Compound & Symmetry & Theory & Formation energy [eV/atom] & measured \\
\hline
AlB2-type terbium diboride & - & B3LYP & -0.52 & - \\
trirutile-type nickel tantalate & - & BLYP & -2.52 & - \\
rock-salt BaO & Fm-3m & r2SCAN+D3 & -2.82 & formation enthalpy -133.4 kcal/mol (heat of oxidation per mole of metal) \\
Ta5Ge3 & I4/mcm, #140 & BLYP & -0.18 & - \\
stibnite Sb2S3 & Pnma & HSE06, corrected for spin-orbit coupling & -0.25 & formation enthalpy -36 kcal/mol (298 K) \\
rock-salt caesium fluoride & - & optB88-vdW & -2.88 & formation enthalpy -131.67 kcal/mol (298 K) \\
LuN & Fm-3m & r2SCAN+D3 & -2.15 & formation enthalpy -339 kJ/mol (rock salt) \\
rock-salt lanthanum monoantimonide & - & rVV10 & -1.25 & formation enthalpy -261.1 kJ/mol (300 K, direct-reaction isoperibol calorimetry) \\
CrCl2 (chromous chloride) & Pnnm, #58 & r²SCAN & -1.40 & formation enthalpy -1.36 eV/atom (298 K) \\
CsGdCdSe3 & Cmcm, #63 & optB88-vdW & -1.45 & - \\
Fe3Al2Si4 & Cmcm, #63 & RPBE & -0.38 & - \\
orthorhombic perovskite sodium trifluoromanganate & - & GGA-PBEsol & -2.44 & - \\
skutterudite rhodium triantimonide & - & LDA & -0.41 & formation enthalpy -135.2 kJ/mol (powder, high-temperature direct synthesis calorimetry) \\
thenardite-type cadmium orthosilicate & - & RPBE & -1.69 & - \\
YAu2 & I4/mmm, #139 & r2SCAN+D4 & -0.92 & formation enthalpy -253.8 kJ/mol (high-temperature direct synthesis calorimetry) \\
3C-SiC & F-43m & rVV10 & -0.17 & formation enthalpy -62.7 kJ/mol (3C, 298 K) \\